{"compound": "HgKAs (112̄0)", "space_group": "No. 194", "system": "thickness t = 4.5 Å", "method": "PBE+D3", "remark": "doubtful: it includes the strain energy of another functional's geometry", "surface energy σ [J m⁻²]": 0.47}
{"compound": "HCdOCl", "space_group": "P63mc", "system": "Ag substituting for Cd, 1 in 8", "method": "PBEsol", "a-axis length [Å]": 3.657, "lattice constant c [Å]": 10.20, "average distance from the dopant site to its 3 nearest neighbors [Å]": 2.300, "volume change per atom [%]": -0.523}
{"compound": "orthorhombic platinum monosilicide (100)", "system": "thickness t = 11.2 Å", "method": "r2SCAN", "surface energy σ [J m⁻²]": 1.60}
{"compound": "Zr₇HfN₈", "space_group": "No. 12", "method": "PBE", "remark": "doubtful: it includes the strain energy of another functional's geometry", "heat of formation [eV/atom]": -1.74}
{"compound": "GaIn₅As₆ (010)", "space_group": "No. 8", "system": "thickness t = 13.0 Å", "method": "r2SCAN", "CBM depth below vacuum [eV]": 4.29}
{"compound": "MoTaS₃Te", "space_group": "No. 156", "system": "neutral tantalum self-interstitial (Taᵢ), periodic cell with 24 atoms", "method": "LDA", "remark": "doubtful", "average DOS within approximately ±0.4 eV of the Fermi level [states/eV per atom]": 0.275}
{"compound": "Sn₂SSe", "space_group": "No. 26", "system": "two-dimensional crystal, 1L", "method": "r2SCAN", "calculated energy gap [eV]": 1.46}
{"compound": "SnZr₂HfO₈", "space_group": "No. 111", "method": "PBE", "G_H [GPa]": 44.34, "Hill-averaged Young's modulus [GPa]": 124.3, "C11 [GPa]": 307.0, "C12 [GPa]": 150.2, "C13 [GPa]": 167.0, "C33 [GPa]": 320.7}
{"compound": "AlGa₃SrBa", "space_group": "No. 156", "method": "PBEsol", "bulk modulus B_0 [GPa]": 42}
{"compound": "PbSi₃C₃Sn", "system": "phosphorus substitutional on carbon (P_C) (site 1 of 3) in a sheet, dopant: P, 8.33%", "method": "vdW-DF", "average DOS within approximately ±0.4 eV of the Fermi level [states/eV per atom]": 0.151}
{"compound": "Zn₃Mg₂S₅", "space_group": "No. 160", "method": "PBEsol", "a-axis length [Å]": 3.860, "lattice constant c [Å]": 47.65, "volumetric mass density [g/cm3]": 3.282, "average nearest-neighbor distance [Å]": 2.349, "separation of the closest pair of atoms [Å]": 2.318}
{"compound": "Ta2WCN2", "space_group": "Pm", "method": "SCAN", "calculated energy gap [eV]": 0.00}
{"compound": "LiAgTa2O6", "space_group": "R32", "method": "PBE", "conduction-band effective mass [mₑ]": 0.62}
{"compound": "Zn₃O₂S (100)", "space_group": "No. 44", "system": "thickness t = 5.2 Å", "method": "PBE", "ionization energy [eV]": 5.99}
{"compound": "GeSi₅", "space_group": "No. 44", "method": "r2SCAN", "volume [Å^3/atom]": 20.5}
{"compound": "OsSe2", "space_group": "Pa-3", "system": "(001) surface, 11.9 Å film", "method": "PBEsol", "surface energy σ [J m⁻²]": 1.36}
{"compound": "dibismuth tritelluride", "space_group": "No. 166", "system": "two-dimensional crystal, 2-layer", "method": "HSEsol", "calculated direct band gap [eV]": 0.844, "expt.": "bulk Bi2Te3 (R-3m): smallest direct gap 0.18 eV"}
{"compound": "InTe", "space_group": "Fm-3m", "system": "(001) surface, 18.9 Å film", "method": "r2SCAN+SOC", "surface energy σ [J m⁻²]": 0.26}
{"compound": "disilver selenide (100)", "space_group": "No. 63", "system": "thickness t = 9.0 Å", "method": "RPBE", "CBM depth below vacuum [eV]": 4.33}
{"compound": "Sc₃GaO₆", "space_group": "No. 148", "system": "cadmium substitutional on scandium (Cd_Sc) (site 1 of 2), sublattice concentration 1/12", "method": "r2SCAN", "a-axis length [Å]": 5.271, "lattice constant c [Å]": 14.77, "average distance from the dopant site to its 6 nearest neighbors [Å]": 2.219, "volume change per atom [%]": 1.810}
{"compound": "SiGe", "space_group": "No. 44", "system": "neutral missing silicon atom (v_Si), periodic cell with 32 atoms", "method": "PBEsol", "average outward displacement of the defect's nearest neighbors [Å]": -0.235, "largest atomic shift in the host crystal [Å]": 0.345}
{"compound": "MoWNbS₆", "space_group": "No. 8", "system": "two-dimensional crystal, 2-layer", "method": "r2SCAN+rVV10", "cleaving energy [J m⁻²]": 0.42}
{"compound": "SnPb₄SeTe₄", "space_group": "No. 160", "method": "PET-OMAD-S (machine-learned potential)", "heat of formation [eV/atom]": -0.38}
{"compound": "InNi₂Sb", "space_group": "No. 31", "method": "SevenNet-0 (machine-learned potential)", "G_H [GPa]": 17.46, "Hill-averaged Young's modulus [GPa]": 49.68}
{"compound": "IrTiSi", "space_group": "No. 62", "method": "PBEsol", "a-axis length [Å]": 6.209, "cell parameter along the b axis [Å]": 3.845, "lattice constant c [Å]": 7.185, "volumetric mass density [g/cm3]": 10.38, "average nearest-neighbor distance [Å]": 2.473, "separation of the closest pair of atoms [Å]": 2.372}
{"compound": "yttrium trichloride", "space_group": "No. 12", "system": "two-dimensional crystal, 2-layer", "method": "LDA", "remark": "doubtful", "conduction-band effective mass [mₑ]": 1.36}
{"compound": "Tl₂Na₈ClF₇Br₂", "space_group": "No. 6", "method": "PBEsol", "volume [Å^3/atom]": 17.7}
{"compound": "GaAl₃InSb₅", "space_group": "No. 6", "method": "PBEsol", "volumetric mass density [g/cm3]": 4.810, "average nearest-neighbor distance [Å]": 2.673, "average distance between Ga and its 4 nearest neighbours [Å]": 2.672, "average distance between Al and its 4 nearest neighbours [Å]": 2.681}
{"compound": "rhombohedral chromic sulfide", "space_group": "No. 148", "system": "arsenic substitutional on sulfur (As_S), sublattice concentration 1/18", "method": "PBEsol", "total spin moment m_s of the cell [Bohr magnetons]": 0.999, "highest spin magnetic moment among all atomic sites [Bohr magnetons]": 2.463}
{"compound": "palladium (110)", "system": "thickness t = 9.8 Å", "method": "PBEsol", "average DOS within approximately ±0.2 eV of the Fermi level [states/eV per atom]": 2.384}
{"compound": "villiaumite (sodium fluoride)", "method": "PET-OMat-S (machine-learned potential)", "volume [Å^3/atom]": 12.9, "expt.": "volume 12.44 Å³/atom (303 K, diffraction)"}
{"compound": "Sc5In2N7", "space_group": "C2/m", "system": "C substituting for N (next to 6 Sc), 1 in 14", "method": "PBE", "a-axis length [Å]": 10.68, "cell parameter along the b axis [Å]": 3.250, "lattice constant c [Å]": 9.746, "average distance from the dopant site to its 6 nearest neighbors [Å]": 2.296, "volume change per atom [%]": 0.824}